With GGA-PBE, we obtain for CO2 in Pna21 a volume of 7.8 Å³/atom. Measurements on CO2 (Pa-3) find a volume of 14.82 Å³/atom (150 K, diffraction).

With PET-OMAD-S (machine-learned potential), we obtain for ordered Ta0.5Nb0.5WMo in Amm2 a volume of 16.1 Å³/atom.

With GGA-PBEsol, we obtain for ordered MgGa0.5Al1.5O4 in Cm ([010] axis strained uniaxially by -2.4%) a volume of 10.0 Å³/atom.

Calculations on IrRhNiAl3 in P4mm with PET-OMat-S (machine-learned potential) yield a volume of 13.1 Å³/atom.

With SevenNet-l3i5 (machine-learned potential), we obtain for GeCSi6 in Pm (-4.5% biaxial strain in the (001) plane) a volume of 17.2 Å³/atom.

Calculations on Ba2Ag2PBi in P-6m2 with GGA-PBEsol yield a volume of 28.7 Å³/atom.

Calculations on zincblende AlN ([001] axis strained uniaxially by -2%) with r²SCAN yield a volume of 10.4 Å³/atom. Experimentally, unstrained AlN (P63mc) has a volume of 10.43 Å³/atom (diffraction).

With rVV10, we obtain for InBNP in P-6m2 a volume of 18.2 Å³/atom.

With GGA-PBE, we obtain for ordered InGa0.5Al0.5O3 in Cm a volume of 12.2 Å³/atom.

With PBE+D3(BJ), we obtain for rhombohedral Bi2Se3 in R-3m a volume of 28.1 Å³/atom. In the lab, Bi2Se3 (R-3m) shows a volume of 28.38 Å³/atom (diffraction).

With PET-OMAD-S (machine-learned potential), we obtain for ordered Mg0.2Zn0.8O in Cm a volume of 11.8 Å³/atom.

Calculations on CoNi3 in R-3m ([0001] axis strained uniaxially by -1.5%) with PET-OMat-S (machine-learned potential) yield a volume of 10.7 Å³/atom.

Calculations on NiAs-type PtBi with r²SCAN yield a volume of 23.0 Å³/atom. As measured, PtBi (P63/mmc) has a volume of 22.13 Å³/atom (diffraction).

With PET-OMat-S (machine-learned potential), we obtain for Ag2MnGeS4 in I-42m (remark: not the ground state) a volume of 19.7 Å³/atom.

Calculations on BaSiO3 in Amm2 (biaxial ε∥ = +1%, (001) plane) with rigid-ion Morse (force field) yield a volume of 13.6 Å³/atom.

With PBE+D3(BJ), we obtain for ordered W0.5Mo0.5PI in P-6m2 (4 GPa) a volume of 18.6 Å³/atom.

Calculations on Pb2SbNbO6 in Amm2 (biaxial ε∥ = +1.2%, (001) plane) with GGA-PBEsol yield a volume of 15.6 Å³/atom.

Calculations on Hf4Ni7Ge6 in Im-3m (biaxial ε∥ = +1.5%, (001) plane) with r²SCAN yield a volume of 14.4 Å³/atom.

Calculations on L12 MnNi3 in Pm-3m with GGA-PBEsol yield a volume of 10.8 Å³/atom. In the lab, it shows a volume of 11.60 Å³/atom (diffraction).

Calculations on Mg3Al2N4 in C2/c (biaxial ε∥ = +3%, (100) plane) with GGA-PBE yield a volume of 11.4 Å³/atom.

With rigid-ion Morse (force field), we obtain for pyrite-type SnO2 in Pa-3 (at 8 GPa) a volume of 10.8 Å³/atom. Measurements on SnO2 (P42/mnm) at ambient pressure find a volume of 11.91 Å³/atom (diffraction).

With MACE-MPA-0 (machine-learned potential), we obtain for VMo2CrN4 in P-3m1 a volume of 9.4 Å³/atom.

Calculations on LiNO3 in R-3c with GGA-PBE yield a volume of 10.0 Å³/atom.

With GGA-PBE, we obtain for ordered PbHf0.5Ti0.5O3 in Pmm2 a volume of 14.0 Å³/atom.

Calculations on V2CSi in R-3m (biaxial ε∥ = +0.75%, (0001) plane) with SevenNet-l3i5 (machine-learned potential) yield a volume of 11.6 Å³/atom.

With PET-OMat-S (machine-learned potential), we obtain for Cr3Si in Fm-3m a volume of 11.8 Å³/atom. In the lab, Cr3Si (Pm-3n) shows a volume of 11.81 Å³/atom (diffraction).

Calculations on PtPb4 in P4/nbm (biaxial ε∥ = -2.25%, (100) plane) with GGA-PBE yield a volume of 27.6 Å³/atom. In the lab, unstrained PtPb4 (P4/nbm) shows a volume of 26.55 Å³/atom (diffraction).

With PET-OMAD-S (machine-learned potential), we obtain for HfNb2N3 in P4/mmm (3 GPa) a volume of 10.7 Å³/atom.

Calculations on Pd3AuCu4 in Pmm2 ([001] axis strained uniaxially by -3%) with EAM (force field) yield a volume of 13.6 Å³/atom.

With DFT-LDA, we obtain for tetradymite-type Sb2SeTe2 in R-3m a volume of 29.6 Å³/atom. As measured, Sb2SeTe2 (R-3m) has a volume of 30.32 Å³/atom (302 K, diffraction).

With GGA-PBEsol, we obtain for α-LiH2N in I-4 a volume of 7.7 Å³/atom. Experimentally, LiH2N (I-4) has a volume of 8.13 Å³/atom (diffraction).

With DFT-LDA, we obtain for CsCl-type RuAl a volume of 12.9 Å³/atom. When it is measured, the volume is 13.39 Å³/atom (diffraction).